Calculated properties

crystal & space group & system & method & remark & theoretical smallest direct gap [eV] & expt. \\
\hline
copper germanium sulfide & Cmc2$_1$, orthorhombic & - & mBJ & - & 0.884 & Cu2GeS3 (Cc): band gap 1.65 eV (powder, 295 K, quantum-efficiency edge) \\
Al6N5P & P31m & - & r²SCAN0 & - & 5.505 & - \\
CuAgBa$_2$Te$_2$F$_2$ & P$\bar{4}$m2, tetragonal & under an applied pressure of 3 GPa & M06-2X & - & 5.101 & - \\
ordered Mg$_{0.5}$Zn$_{0.5}$S & Pmc2$_1$, orthorhombic & - & evGW0@r²SCAN & - & 4.632 & - \\
Al$_5$GaP$_6$ & C222, orthorhombic & - & HSE12 & - & 2.528 & - \\
ordered ZnSn$_{0.5}$Si$_{0.5}$As$_2$ & I$\bar{4}$, tetragonal & - & DD-RSH-CAM+SOC & - & 1.306 & - \\
two-layer pseudowollastonite (calcium metasilicate) & - & - & LDA & - & 4.836 & - \\
rhombohedral TaBiBa$_2$O$_6$ & - & (10$\bar{1}$0) plane strained biaxially by -2% & GLLB-SC & doubtful: the cells may differ in a second way, such as a distortion that only some of them made, so their differences needn't come from the stated change & 4.084 & TaBiBa2O6 (R-3): band gap 3.2 eV (film, 40 nm, optical absorption) \\